Simulation summary

GeSi3 in P3m1, #156, (0001) biaxial strain, ε = -3%
functional: DFT-PBE
remark: doubtful: the gap is so narrow that the bands may be inverted
harmonic average of the effective mass of holes over crystal directions: 0.214 m₀

B2CoFe in Pmc21, #26, (001) biaxial strain, ε = -2.4%
functional: PET-OMat-S (machine-learned potential)
volume: 7.7 Å³ per atom

Hf2ZrS6 in P-3m1, +1.5% uniaxial strain along [1-100]
functional: DFT-PBE
calculated min. direct gap: 1.360 eV

Zr2NbN3 in P-3m1, +1% biaxial strain in the (0001) plane
functional: DFT-PBEsol
volume: 11.5 Å³ per atom

Co2Cu in P-3m1, #164, (0001) biaxial strain, ε = -2%
functional: DFT-PBEsol
strain along the (0001) plane normal: 1.156 %

CoFePd2 in P4/mmm, #123
functional: PET-OMat-S (machine-learned potential)
shear modulus (VRH average): 77.50 GPa
modulus of elasticity (Hill average): 198.9 GPa
C11: 212.4 GPa
C12: 131.1 GPa
C13: 117.2 GPa
C33: 220.1 GPa

GeSc2Se2Te2 in Imm2, #44, +0.5% strain applied along the [010] axis
functional: PET-OMAD-S (machine-learned potential)
volume: 25.5 Å³ per atom

Hf6CN5 in C2/m
functional: PET-OMAD-S (machine-learned potential)
B_0: 261 GPa

AgFe6Sn4 in R-3m, #166
functional: WC
calculated energy band gap: 0.00 eV

aluminum tantalate (AlTaO4) in P-4m2, #115
functional: rSCAN
formation energy from the elements: -2.99 eV/atom

CaCrF4 in I4/mcm, spins ferromagnetic
functional: DFT-PBEsol
magnetic moment: 0.67 μ_B/atom

GaMo4Se8 in F-43m, #216
functional: DFT-PBE
unit-cell parameter a: 10.29 Å
density ρ: 6.621 g cm⁻³
average nearest-neighbor distance: 2.465 Å
experiment: a = 10.175 Å (diffraction)

P4Si2Sr3 in C2/c, #15, lattice parameters set to Sr3Si2As4 values
functional: DFT-r2SCAN
harmonic average of the effective mass of holes over crystal directions: 1.260 m₀

L11 CuNi in R-3m, #166
functional: DFT-PBE
remark: doubtful
near-Fermi-level density of states (DOS, window half-width ≈ 0.2 eV): 0.880 states/eV per atom
near-E_F spin polarization: -29.73 %

NaFeF3 in Cmcm, +0.5% biaxial strain in the (010) plane
functional: DFT-PBE
calculated energy band gap: 0.18 eV

platinum (Pt)
functional: revTPSS
near-Fermi-level density of states (DOS, window half-width ≈ 0.2 eV): 1.751 states/eV per atom
avg. Fermi velocity v_F: 4.366 10⁵ m/s
shear modulus (VRH average): 65.80 GPa
modulus of elasticity (Hill average): 183.6 GPa
C11: 358.1 GPa
C12: 257.8 GPa
experiment: shear modulus = 60.9 GPa (fcc), Young's modulus = 171 GPa (fcc, 293 K, static), C11 = 347 GPa (fcc), C12 = 245.8 GPa (single crystal, 300 K, inelastic X-ray scattering)

hexagonal tungsten carbide in P-6m2, #187
functional: DFT-PBEsol
density ρ: 15.79 g cm⁻³
average nearest-neighbor distance: 2.192 Å
unit-cell parameter a: 2.899 Å
c-axis length: 2.829 Å
mean bond length between the C site and its 6 nearest neighbours: 2.192 Å
experiment: density = 15.8 g/cm³ (297 K, approximate), a = 2.91 Å (hP2)

GaIn5Sb6 in C2/m, #12, P = 0.5 GPa
functional: DFT-PBE
near-Fermi-level density of states (DOS, window half-width ≈ 0.4 eV): 0.549 states/eV per atom

BaO7Si2Zr in Imma, #74
functional: SevenNet-l3i5+D3(BJ) (machine-learned potential)
formation energy from the elements: -2.74 eV/atom

CaIP in Fmmm, #69
functional: PET-OMat-S (machine-learned potential)
lowest zone-centre optic mode frequency (negative when imaginary): -62.02 cm-1

MgO8SnV2 in Amm2, #38
functional: DFT-r2SCAN
remark: doubtful: it includes the strain energy of another functional's geometry
formation energy from the elements: -2.12 eV/atom

Ge3Ni4Pt3Si in P3m1, #156
functional: MACE-MPA-0 (machine-learned potential)
formation energy from the elements: -0.32 eV/atom

CdHgSe2 in P3m1, #156, lattice parameters set to HgMgSe2 values
functional: DFT-PBE
lowest zone-centre optic mode frequency (negative when imaginary): 20.37 cm-1

CSi7 in P3m1, #156, -0.8% strain applied along the [11-20] axis
functional: Tersoff (force field)
volume: 17.4 Å³ per atom